Calculated properties

compound; symmetry; case; functional; remark; volume [Å³/atom]; experimental value
LiCaSn2; F-43m; -; DFT (PBEsol); -; 25.4; -
BaSrHf2O6; P4/mmm; at 3 GPa; TPSS; -; 14.1; -
trigonal MgHg3S2Te2; P3m1, #156; -; DFT (r2SCAN); -; 29.8; -
tetragonal ZrO2; -; -; DFT (PBEsol); -; 11.1; volume 11.16 Å³/atom (diffraction)
tetragonal TiSi5N8; I-4, #82; under 6 GPa; PET-MAD-S 1.6+D3(BJ) (machine-learned potential); -; 9.7; -
orthorhombic ScHf2Nb intermetallic; Pmm2, #25; -; DFT (PBE); -; 21.6; -
tetragonal TiH2; -; (110)-plane biaxial strain: -1%; PET-OMat-S (machine-learned potential); -; 7.2; unstrained TiH2 (I4/mmm): volume 7.25 Å³/atom (diffraction)
orthorhombic Hf4TiB5 (hafnium titanium boride); Immm, #71; -; PET-OMat-S (machine-learned potential); -; 13.6; -
ZrGeO4; I-4m2; -; PET-OMat-S (machine-learned potential); -; 12.8; ZrGeO4 (I41/a): volume 10.41 Å³/atom (diffraction)
tetragonal Sr2MoWO8 (strontium molybdenum tungsten oxide); I-4, #82; -; PET-MAD-S 1.6 (machine-learned potential); -; 14.6; -
trigonal ScInAl2N4 (scandium indium aluminum nitride); P3m1, #156; under 4.5 GPa; DFT (PBE); -; 12.7; -
Pb3Cd2Se5; C2/m; -2% biaxial strain in the (001) plane; DFT (r2SCAN); -; 26.3; -
tetragonal BaSe3 (barium selenide); P-42_1m, #113; uniaxially strained by +3% along [100]; DFT-LDA; -; 26.3; unstrained BaSe3 (P-421m): volume 28.15 Å³/atom (diffraction)
orthorhombic GaB7N8; Imm2, #44; under 0.5 GPa; GFN1-xTB (tight binding); -; 10.1; -
Cr2SbTe; P-6m2; -1.2% biaxial strain in the (0001) plane; AM05; -; 19.5; -
hexagonal ZnSe; -; (0001)-plane biaxial strain: +1.5%; Stillinger-Weber (force field); -; 23.2; unstrained ZnSe (P63mc): volume 22.39 Å³/atom (diffraction)
monoclinic MgCdZn2Se4 (magnesium cadmium zinc selenide); Pm, #6; -; RPBE+D3; -; 25.2; -
alpha-LiGaO2; R-3m; -; DFT (r2SCAN); -; 8.8; LiGaO2 (Pna21): volume 10.75 Å³/atom (diffraction)
tetragonal Ti2CuZnSi4 (titanium copper zinc silicide); P-4m2, #115; (110)-plane biaxial strain: +1.2%; PET-OMAD-S (machine-learned potential); -; 13.8; -
monoclinic RuWTi2O8 (ruthenium tungsten titanium oxide); Cm, #8; -; DFT-LDA; -; 11.8; -
hexagonal Ta5N6 (tantalum nitride); P6_3/mcm, #193; -; DFT (PBEsol); -; 10.9; volume 10.92 Å³/atom (diffraction)
cubic Sr2RuBiO6 (strontium ruthenium bismuth oxide); Fm-3m, #225; -; DFT (PBEsol); not the ground state; 14.6; -
orthorhombic GeAs2S4; Pnma, #62; -; PET-MAD-S 1.6 (machine-learned potential); -; 24.0; -
trigonal FePtNi intermetallic; P3m1, #156; (0001)-plane biaxial strain: +1%; DFT-LDA; -; 12.4; -
tetragonal SnSi2Ge3; I-4m2, #119; (001)-plane biaxial strain: -3%; DFT (PBE); -; 23.4; -
Mo3TlTe3; P63/m; +0.75% uniaxial strain along [11-20]; PET-OMat-S (machine-learned potential); -; 27.1; unstrained Mo3TlTe3 (P63/m): volume 25.20 Å³/atom (diffraction)
tetragonal B2SbP; P-4m2, #115; -; DFT (r2SCAN); -; 14.7; -
triclinic BaNi2Al2O7 (barium nickel aluminum oxide); P-1, #2; -; PBE+U; -; 14.6; -
tetragonal CuIn2PS2; I-4m2, #119; -; DFT (PBEsol); -; 22.3; -
triclinic LiGaMo2O8 (lithium gallium molybdenum oxide); P-1, #2; (010)-plane biaxial strain: -1.2%; DFT (r2SCAN); -; 12.8; unstrained LiGaMo2O8 (P-1): volume 12.93 Å³/atom (293 K, diffraction)
trigonal YAl7N8 (yttrium aluminum nitride); P3m1, #156; -; CHGNet 0.3.0 (machine-learned potential); -; 11.5; -
LiInSe2; I4/mcm; -; DFT (PBE); -; 24.4; -